First-principles data

- Sn2OF5 (C2/m), chlorine-on-oxygen substitution (Cl_O), 1-in-4 replacement: r2SCAN meta-GGA substitution energy 3.9 eV
- Ca2MgSe3 (Immm): PET-OMat-S+D3(BJ) (machine-learned potential) lowest zone-centre optic mode frequency (negative when imaginary) 94.49 1/cm
- In3Ag5 (Amm2): r2SCAN meta-GGA mean bond length at the In site for 12-fold coordination 3.022 Å
- ScAg3As2O8 (C2/m), nitrogen-on-oxygen substitution (N_O) (site 1 of 3), 1-in-16 replacement: HSE06 hybrid DFT cell parameter a 9.164 Å, unit-cell edge length b 5.763 Å, lattice constant c 7.229 Å, average distance from the impurity site to its closest neighbour 1.781 Å, relative change in volume per atom 0.284 %
- anti-bixbyite magnesium nitride, germanium-on-magnesium substitution (Ge_Mg), 1-in-24 replacement: GGA-PBEsol substitution energy 2.9 eV
- cristobalite-like germanium diselenide (I-42d), rhenium-on-germanium substitution (Re_Ge), 1-in-10 replacement: GGA-PBEsol calculated widest band gap in the vicinity of the Fermi level 0.294 eV, calculated E_gap (HOMO-LUMO) 0.162 eV; vs experiment: undoped GeSe2 (amorphous): optical gap = 2.24 eV (298 K, approximate)
- HfZr3S6Se2 (P1), neutral Se interstitial, 24-atom cell, from the pure elements: vdW-DF-C09 (remark: doubtful: it includes the strain energy of another functional's geometry) formation energy E_f 1.3 eV
- FeIr5 (Cm), (010) surface, 4.1 Å film: HSE12s (remark: doubtful: it includes the strain energy of another functional's geometry) surface energy γ 2.9 J/m²
- AgIn2AsSe2 (I-4m2): GAM volume per atom 31 Å3/atom
- NdSbTe (P4/nmm), (001) surface, 9.2 Å film: r2SCAN meta-GGA (remark: doubtful) work function φ 5.3 eV
- Nb2W3Mo2 (R-3m), neutral tungsten-on-niobium antisite defect (W_Nb), supercell of 28 atoms: r2SCAN+SOC electronic density of states near the Fermi level (within about 0.4 eV) 0.422 states/eV per atom
- BiSbAsP (P1): HSE06 hybrid DFT (remark: doubtful: it includes the strain energy of another functional's geometry) E_form 0.1 eV/atom
- Mg8Bi (I4/mmm), (100) face, t_film = 19.4 Å: HSE06 hybrid DFT (remark: doubtful) electronic density of states near the Fermi level (within about 0.2 eV) 0.341 states/eV per atom
- ScIn2GaN4 (Cm), (010) face, t_film = 8.0 Å: GGA-PBEsol work function φ 4.4 eV
- NbRuCo4 (F-43m), aluminum-on-cobalt substitution (Al_Co), 1-in-16 replacement: PBEsol+DMFT long-time d-shell moment in the paramagnet (maximum over sites) 0.561 μB, max. d-shell μ_inst 1.749 μB
- AsSe2 (C2), sheet, 1 layer: HSE03 calculated minimum direct energy gap 2.616 eV
- Ga2Al5P4Sb3 (R3m): DFT-LDA E_form -0.3 eV/atom
- Zr3Pd4P4 (Immm), tellurium-on-phosphorus substitution (Te_P) (8-fold site), 1-in-12 replacement: r2SCAN meta-GGA substitution energy 1.3 eV
- Ba2Al (C2/m): MS-B86bl (remark: doubtful: it includes the strain energy of another functional's geometry) E_form -0.1 eV/atom
- BaTiF6, (11-20) film, about 7 Å thick, with Cl for the outermost F: HSE06 hybrid DFT calculated E_g 4.2 eV
- Ni2B (I4/mcm), Te substituting for B, 1 in 8: HSE06 hybrid DFT electronic density of states near the Fermi level (within about 0.4 eV) 0.299 states/eV per atom
- Cu4TeSe5 (Pmmn), neutral Te vacancy, 40-atom cell, from the pure elements: DFT-LDA (remark: doubtful: it includes the strain energy of another functional's geometry) formation energy E_f 0.8 eV
- SrLaAuGe (F-43m), (110) surface, 10.6 Å film: r2SCAN+SOC (remark: doubtful: it includes the strain energy of another functional's geometry) surface energy γ 0.7 J/m²
- HCrO2 (Cc), neutral oxygen self-interstitial (O_i), vs. pure elements, 32 atoms/cell: MS-PBEl (remark: doubtful: it includes the strain energy of another functional's geometry) formation energy E_f 3.6 eV
- W5MoIr5Cu (Pm): HSE06 hybrid DFT electronic density of states near the Fermi level (within about 0.4 eV) 0.459 states/eV per atom
- MgTiCu4In2 (P4/mmm), hafnium-on-titanium substitution (Hf_Ti), 1-in-4 replacement: TM electronic density of states near the Fermi level (within about 0.4 eV) 0.345 states/eV per atom
- PdAu2Cu2Zn2 (C2/m): PET-OMAD-S (machine-learned potential) G_H 32.72 GPa, Young's modulus (Voigt–Reuss–Hill average) 91.42 GPa, isotropic Poisson ratio (VRH) 0.397, v_L (polycrystal) 3.869 km s⁻¹, shear sound speed (polycrystalline) 1.600 km s⁻¹, elastic Debye temperature θ_D 223.3 K
- TiTaCN (R3m), (11-20) face, t_film = 6.1 Å: PBEsol+DMFT long-time d-shell moment in the paramagnet (maximum over sites) 0.144 μB, max. d-shell μ_inst 1.522 μB, quasiparticle mass renormalization 1.100
- ScFeGe (I4/mmm): HSE06 hybrid DFT electronic density of states near the Fermi level (within about 0.2 eV) 0.354 states/eV per atom, electron spin polarization in an energy window around E_F -48.70 %, largest atomic spin magnetic moment 2.229 μB; vs experiment: ScFeGe (P-62m): ordered moment = 0.53 μB (for Fe, at 4 K, by neutron diffraction, on a single crystal)
- LaInZnTe3 (P21/m): HSE06 hybrid DFT (remark: doubtful: it includes the strain energy of another functional's geometry) E_form -1.0 eV/atom
- TaTi2O6 (P-31m), (11-20) surface, 7.4 Å film: HSE06 hybrid DFT (remark: doubtful) calculated E_g 0.4 eV
- BaMg6AgAu3 (Amm2): r2SCAN meta-GGA calculated density 6.790 g/cm³, average nearest-neighbor distance ⟨d_NN⟩ 2.834 Å, cell parameter a 4.416 Å, unit-cell edge length b 7.965 Å, lattice constant c 13.65 Å, mean bond length at the Ag site for 8-fold coordination 2.909 Å